DFT results

* Al4N5Y (I4/m): PBEsol θD from elastic constants 876.4 K
* platinum monosilicide (P213): SCAN (remark: doubtful: it includes the strain energy of another functional's geometry) formation energy -0.58 eV per atom [measured: PtSi (Pnma): formation enthalpy -120 kJ/mol (298.15 K)]
* CdMgSSe (P3m1), +1.5% axial strain along [1-100] at fixed cross-section: LDA orientationally averaged effective hole mass (harmonic average) 0.379 m₀, energy difference ΔE with respect to the unstrained lattice 1.449 meV/atom, tension-positive uniaxial stress 1.246 GPa
* wurtzite CdSe (P63mc): r2SCAN+D3(BJ) volume 28.5 Å3/atom [measured: volume 28.05 Å³/atom (diffraction)]